1. Be3HgTe4 [P-43m]: DFT (PBE) volume 26.0 Å³/atom
2. Al$_3$CuPtRh [P4mm, tetragonal]: DFT (r2SCAN) energy of formation -0.80 eV/atom
3. L12 In$_3$Y, +1% biaxial strain parallel to (001): PET-OMat-S (machine-learned potential) lowest optical phonon at the zone centre (negative if imaginary) 82.47 cm⁻¹
4. TiVC [R3m]: MACE-MPA-0 (machine-learned potential) (remark: without LO-TO splitting) top optical phonon 566 cm-1
5. SnAgMg [F$\bar{4}$3m, cubic]: PET-OMAD-S (machine-learned potential) energy of formation -0.20 eV/atom
6. strontium nitride bromide [R$\bar{3}$m, rhombohedral]: WC volume 23.9 Å³/atom; vs experimental value: volume 24.37 Å³/atom (diffraction)
7. monoclinic zirconium oxide [P2$_1$/c, monoclinic]: rigid-ion Morse (force field) volume 11.8 Å³/atom; vs experimental value: volume 11.70 Å³/atom (diffraction)
8. Ti2NbTaN4 [Cmmm], on the lattice of Ti2NbVN4: DFT (r2SCAN) density of states within about 0.2 eV of the Fermi level 0.384 states/eV per atom
9. ordered Cd$_{0.5}$Zn$_{0.5}$S [R3m, rhombohedral]: PET-OMAD-S (machine-learned potential) bulk modulus 66 GPa
10. B2 AlIr [Pm$\bar{3}$m, cubic]: RPBE Poisson's ratio (Hill average) 0.322, longitudinal speed of sound in a polycrystal 5.164 km/s, transverse speed of sound in a polycrystal 2.647 km/s, elastic Debye temperature 367.3 K
11. ordered Mg$_{0.5}$Zn$_{0.5}$O [P$\bar{4}$m2, tetragonal]: PW91 mean electron mass 0.26 m_e
12. RuMoNb$_2$ [P4/mmm, tetragonal]: DFT (PBE) volume 16.5 Å³/atom
13. SnPdMgAg [F$\bar{4}$3m, cubic]: DFT-LDA calculated band gap 0.00 eV
14. PdRb$_2$C$_2$ [P$\bar{3}$m1, trigonal]: DFT (PBEsol) density 3.874 g/cm³, mean distance to the nearest neighbour 2.155 Å, lattice constant a 5.339 Å, lattice constant c 5.233 Å, mean distance from the Rb site to its 12 nearest neighbours 3.489 Å; vs experimental value: a = 5.358, c = 5.289 Å (diffraction)
15. zinc-blende ZnS: DFT (PBEsol) shear modulus (Hill average) 34.95 GPa, Young's modulus (Hill average) 91.39 GPa, elastic constant C11 107.2 GPa, elastic constant C12 64.95 GPa, elastic constant C44 48.99 GPa; vs experimental value: shear modulus 31.2 GPa (β), Young's modulus 75 GPa (zincblende), C11 104 GPa (cubic, single crystal), C12 65 GPa (cubic, single crystal), C44 46.13 GPa (single crystal, 300 K)
16. cadmium zirconate [R$\bar{3}$, rhombohedral]: DFT-LDA volume 12.7 Å³/atom